Calculated properties

compound & symmetry & case & functional & remark & result & observed \\
\hline
NbCoLa2S6 & P4/mmm & - & WC & - & computed bandgap 0.00 eV & - \\
MgNa & Pmmn & - & PW91 & - & mean atomic volume 28.0 Å³/atom & - \\
low cristobalite (silicon dioxide) & - & uniaxial strain ε = +2% along [001] & SevenNet-l3i5 (machine-learned potential) & - & energy relative to the unstrained structure 0.879 meV atom⁻¹; uniaxial stress (tension positive) 0.918 GPa & - \\
AuGa3 & Amm2 & +3% biaxial strain in the (001) plane & DFT-PBEsol & - & average DOS within approximately ±0.2 eV of the Fermi level 0.376 states/eV per atom; direction-averaged in-plane stress σ_ip (positive for tension) 1.528 GPa & - \\
hexagonal yttrium orthoferrite & P63/mmc & - & DFT-PBEsol & not the ground state & mean atomic volume 12.2 Å³/atom & YFeO3 (Pnma): volume 11.19 Å³/atom (diffraction) \\
HfTi3Si4 & P21/m & P21/m order with 30% unlike pairs & DFT-r2SCAN & - & lattice parameter a 5.059 angstrom; b lattice parameter 3.667 angstrom; unit-cell edge length c 13.23 angstrom; ρ 5.880 g/cm³; average distance from each atom to its closest neighbor 2.501 angstrom; β (conventional cell) 90.44 ° & - \\
Zn2Sn2S3Se & P3m1 & - & PET-OMat-S (machine-learned potential) & - & mean atomic volume 28.1 Å³/atom & - \\
rock-salt SrO & Fm-3m & at 2 GPa & DFT-r2SCAN & - & mean atomic volume 16.9 Å³/atom & SrO (Fm-3m) at ambient pressure: volume 17.18 Å³/atom (diffraction) \\
MoTi3Ge4 & R3 & - & MACE-MPA-0 (machine-learned potential) & - & elastic tensor component C44 56.45 GPa & - \\
hexagonal antiperovskite SbBa3N & - & - & DFT-PBEsol & - & computed E_g^dir 0.708 eV & - \\
W2GaLiO8 & P2/c & +1.5% shear deformation between [001] and [010] & DFT-PBEsol & - & energy relative to the unstrained structure 0.589 meV atom⁻¹; shear stress component 1.185 GPa & - \\
GeSi2N4 & Pm & uniaxial strain ε = -3% along [100] & GFN1-xTB (tight binding) & - & mean atomic volume 11.6 Å³/atom & - \\
CoFeSi & P-3m1 & ε_biax = -1.2% in the (0001) plane & DFT-PBE & - & average DOS within approximately ±0.2 eV of the Fermi level 0.587 states/eV per atom; spin polarization around the Fermi energy -8.86 %; largest single-site spin moment (m_max) 2.672 Bohr magnetons; direction-averaged in-plane stress σ_ip (positive for tension) -5.683 GPa & - \\
Mn4GeS8 & F-43m & - & DFT-PBE & - & ΔH_f -0.52 eV atom⁻¹ & - \\
NaPb3 & Pm-3m & - & DFT-PBE & - & Poisson's ratio ν_H in the Hill approximation 0.343; polycrystalline longitudinal sound velocity 2.346 km/s; S-wave velocity of the polycrystalline material 1.147 km/s; Debye temperature from elastic constants 123.2 K & - \\
ScTaO4 & P-4m2 & - & GW (G0W0 from PBE) & - & computed E_g^dir 4.314 eV & - \\